ordered Sn2.5Ge0.5C2 in Imm2 / PBEsol / volume 17.9 Å³ per atom
PbGeO2Te in I4mm / PBE (remark: doubtful: it relaxed to a cell whose proportions differ from the given one's by over 8%) / volume 20.8 Å³ per atom
Zr3WRu2Si3 in Amm2, +1% biaxial strain in the (100) plane / PBEsol / volume 16.0 Å³ per atom
SnO2 in P3221, at 8 GPa / PET-MAD-S 1.6 (machine-learned potential) / volume 12.2 Å³ per atom; vs lab value: SnO2 (P42/mnm) at ambient pressure: volume 11.92 Å³/atom (diffraction)
ordered RuBr1.5I1.5 in Amm2 / PBE+D3(BJ) / volume 28.7 Å³ per atom
MgZn4S5 in R3m / BLYP / volume 22.2 Å³ per atom
TaGeSi in P3212 / MACE-MPA-0 (machine-learned potential) / volume 15.2 Å³ per atom
ScGa2AlO6 in P-6m2 / r²SCAN / volume 10.6 Å³ per atom
ReWMo2O12 in Imm2 / PBEsol / volume 13.7 Å³ per atom
Bi5Sb3Se12 in Pm / PBEsol / volume 27.1 Å³ per atom
TaSiC2 in P63mc, at 9 GPa / PET-OMat-S (machine-learned potential) / volume 11.9 Å³ per atom
Ti2NbW3Al10 in P4mm, +1.5% biaxial strain in the (110) plane / LDA / volume 15.3 Å³ per atom
Cu4Zn4AsP3 in P-43m / r²SCAN / volume 15.3 Å³ per atom
ReMoO6 in P4/mmm, at 7.5 GPa / revTPSS / volume 13.3 Å³ per atom
HfNbSe4 in P2/m, at 3 GPa / PBE+D3(BJ) / volume 20.9 Å³ per atom
HgSnN2 in R3m, -1.2% uniaxial strain along [11-20] / PBEsol / volume 16.2 Å³ per atom
Ta5Pt3Si8 in Pm, +0.75% biaxial strain in the (001) plane / PET-OMAD-S (machine-learned potential) / volume 15.0 Å³ per atom
MgCdZn6O8 in Cm, +1% biaxial strain in the (001) plane / PBEsol / volume 12.4 Å³ per atom
V3Re2B in P4132 / PBE / volume 13.0 Å³ per atom
Na2V2O3S3 in R3m / PBEsol / volume 14.5 Å³ per atom
Zr3SiC4 in P-43m / PBEsol / volume 14.6 Å³ per atom
Li2VAlO4 in P2/m / PBE / volume 8.7 Å³ per atom
LiAgClBr in P4/mmm, -1.2% biaxial strain in the (100) plane / PBEsol / volume 20.2 Å³ per atom
PdPtGeSi in Pm, +0.5% biaxial strain in the (001) plane / PBE / volume 16.2 Å³ per atom